First-principles data

tetragonal Mn<sub>6</sub>GaGe in P4/mmm, -2% biaxial strain in the (100) plane
functional: HSEsol
density of states within about 0.2 eV of the Fermi level: 0.345 states/eV per atom
spin polarisation near the Fermi level: 19.94 %
largest spin moment on one atom: 4.383 μB

orthorhombic BaCu<sub>2</sub>O<sub>3</sub> in Cmmm
functional: HSE06
density of states within about 0.2 eV of the Fermi level: 0.183 states/eV per atom

monoclinic AgSnBi in Cm
functional: PBEsol
density of states within about 0.2 eV of the Fermi level: 0.317 states/eV per atom
mean Fermi velocity: 5.999 10⁵ m/s

Ti3Te4 in R-3m
functional: rev-vdW-DF2
density of states within about 0.2 eV of the Fermi level: 0.874 states/eV per atom

tetragonal Ta<sub>6</sub>WPd in I4/mmm
functional: HSE06
density of states within about 0.2 eV of the Fermi level: 0.425 states/eV per atom
shear modulus (Hill average): 86.48 GPa
Young's modulus (Hill average): 229.7 GPa
elastic constant C11: 366.0 GPa
elastic constant C12: 160.2 GPa
elastic constant C13: 177.5 GPa

rhombohedral CrB<sub>2</sub> in R-3m
functional: LAK
density of states within about 0.2 eV of the Fermi level: 0.347 states/eV per atom

trigonal Mo<sub>4</sub>Co<sub>3</sub>Ir<sub>3</sub> in P3m1
functional: r2SCAN
density of states within about 0.2 eV of the Fermi level: 0.920 states/eV per atom
spin polarisation near the Fermi level: -18.16 %
largest spin moment on one atom: 1.973 μB

Ti2VNi3 in R-3m, +2% uniaxial strain along [1-100]
functional: PBEsol
density of states within about 0.2 eV of the Fermi level: 1.368 states/eV per atom
energy relative to the unstrained cell: 3.883 meV/atom
uniaxial stress, positive in tension: 4.727 GPa

cubic Pd<sub>7</sub>Cd in Fm-3m, +2.4% biaxial strain in the (110) plane, other dimensions held
functional: HISS
density of states within about 0.2 eV of the Fermi level: 1.006 states/eV per atom
energy relative to the unstrained cell: 17.03 meV/atom
mean in-plane stress, positive in tension: 6.770 GPa

trigonal CdZn<sub>2</sub>BiSb in P-3m1, -1% biaxial strain in the (0001) plane
functional: r2SCAN
density of states within about 0.2 eV of the Fermi level: 0.293 states/eV per atom
energy relative to the unstrained cell: 1.673 meV/atom
mean in-plane stress, positive in tension: -0.969 GPa

tetragonal Ru<sub>2</sub>CoAl<sub>2</sub> in I4/mmm
functional: optB86b-vdW
density of states within about 0.2 eV of the Fermi level: 0.841 states/eV per atom
spin polarisation near the Fermi level: -27.31 %
largest spin moment on one atom: 1.859 μB

Pd5NiGe4 in Pm, +0.75% uniaxial strain along [100]
functional: r2SCAN
density of states within about 0.2 eV of the Fermi level: 0.195 states/eV per atom
energy relative to the unstrained cell: 0.244 meV/atom
uniaxial stress, positive in tension: 0.473 GPa

UCoGa in P-62m, +2.4% biaxial strain in the (0001) plane, other dimensions held
functional: optB88-vdW+SOC
density of states within about 0.2 eV of the Fermi level: 1.557 states/eV per atom
largest spin moment on one atom: 1.152 μB
largest orbital moment on one atom, in size: 1.180 μB

Cu3SbSe4 in I-42m, +1% uniaxial strain along [001]
functional: HSE06
density of states within about 0.2 eV of the Fermi level: 0.060 states/eV per atom

hexagonal PuSb in P6<sub>3</sub>/mmc
functional: TM
density of states within about 0.2 eV of the Fermi level: 2.017 states/eV per atom
mean Fermi velocity: 0.491 10⁵ m/s
spin polarisation near the Fermi level: 96.93 %
largest spin moment on one atom: 4.998 μB
energy relative to the Pm-3m structure: 128.4 meV/atom
experimental value: PuSb (Fm-3m): ordered moment 0.75 μB (single crystal, for Pu, neutron diffraction)

trigonal Mg<sub>2</sub>ScAs<sub>2</sub> in P-3m1
functional: r2SCAN+D3(BJ)-ATM
density of states within about 0.2 eV of the Fermi level: 0.437 states/eV per atom

tetragonal PbGe<sub>3</sub> in I-42d
functional: TM
density of states within about 0.2 eV of the Fermi level: 0.074 states/eV per atom

MgSnBi2 in P4/mmm
functional: r2SCAN
remark: doubtful
density of states within about 0.2 eV of the Fermi level: 0.477 states/eV per atom
mean Fermi velocity: 8.039 10⁵ m/s

tetragonal CrRuFe<sub>2</sub> in P4/mmm, +0.8% uniaxial strain along [110]
functional: AM05+SOC
remark: doubtful
density of states within about 0.2 eV of the Fermi level: 1.186 states/eV per atom
largest spin moment on one atom: 1.272 μB
largest orbital moment on one atom, in size: 0.039 μB

tetragonal Rh<sub>8</sub>Ge in I4/mmm, -3% biaxial strain in the (110) plane
functional: HISS
density of states within about 0.2 eV of the Fermi level: 0.801 states/eV per atom

trigonal NbTi<sub>2</sub>SiC<sub>4</sub> in P3m1
functional: PBEsol
density of states within about 0.2 eV of the Fermi level: 0.449 states/eV per atom

tetragonal TiRh in P4/mmm, +1.5% uniaxial strain along [001]
functional: PBEsol
remark: doubtful: the average over energy may be far from the value at the Fermi level itself, and can even change the other way
density of states within about 0.2 eV of the Fermi level: 1.222 states/eV per atom

Pt3Ni4 in C2/m
functional: PBEsol
density of states within about 0.2 eV of the Fermi level: 1.492 states/eV per atom
spin polarisation near the Fermi level: -54.91 %
largest spin moment on one atom: 0.691 μB

tetragonal Ca<sub>2</sub>IrNi<sub>3</sub>P<sub>4</sub> in P-4m2
functional: r2SCAN
density of states within about 0.2 eV of the Fermi level: 0.550 states/eV per atom